Calculated properties

## rock-salt SrS [Fm-3m], no spin
DFT-r2SCAN results
mean atomic volume: 27.6 Å³ per atom
measured: SrS (Fm-3m): volume = 27.27 Å³/atom (diffraction)

## Ca2Pt8P [Amm2]
DFT-r2SCAN results
mean atomic volume: 18.0 Å³ per atom

## OsIn$_{32}$As$_{7}$P$_{24}$ [P2]
r²SCAN+rVV10 results
mean atomic volume: 26.1 Å³ per atom

## Nd$_{3}$Au$_{3}$Bi$_{4}$ [I$\bar{4}$3d]
r²SCAN+rVV10 results
mean atomic volume: 26.7 Å³ per atom

## Au$_{2}$Al$_{2}$Sn [P6$_{3}$/mmc]
DFT-r2SCAN results
mean atomic volume: 19.9 Å³ per atom

## Ba$_{7}$La$_{16}$Cu$_{4}$Pt$_{4}$VO$_{40}$ [C2]
r²SCAN+U results
mean atomic volume: 15.5 Å³ per atom

## kesterite Cu$_{2}$ZnSiTe$_{4}$
r²SCAN+rVV10 results
mean atomic volume: 26.2 Å³ per atom

## beta-Gd$_{2}$B$_{4}$O$_{9}$
DFT-r2SCAN results
mean atomic volume: 9.5 Å³ per atom

## Ta$_{3}$GaC$_{2}$ [P6$_{3}$/mmc]
r²SCANh results
mean atomic volume: 13.1 Å³ per atom

## Cu$_{2}$ZnGeTeS$_{3}$ [Cm]
DFT-r2SCAN results
mean atomic volume: 20.5 Å³ per atom

## Sr$_{2}$Ga$_{2}$O$_{5}$ [Pbam]
r²SCAN+rVV10 results
mean atomic volume: 12.6 Å³ per atom

## TiS$_{2}$ [I4$_{1}$md], without spin polarization
r²SCANh results
mean atomic volume: 19.7 Å³ per atom
measured: TiS2 (C2/m): volume = 39.12 Å³/atom (diffraction)

## ZrAuAl [Pnma]
DFT-r2SCAN results
mean atomic volume: 18.5 Å³ per atom

## Mg$_{2}$Nb$_{5}$O$_{9}$ [P4/mmm]
DFT-r2SCAN results
mean atomic volume: 12.5 Å³ per atom

## NiF$_{3}$ [R$\bar{3}$]
DFT-r2SCAN results
mean atomic volume: 10.6 Å³ per atom

## Cu$_{2}$ZnSnTe$_{2}$Se$_{2}$ [C2]
DFT-r2SCAN results
mean atomic volume: 25.8 Å³ per atom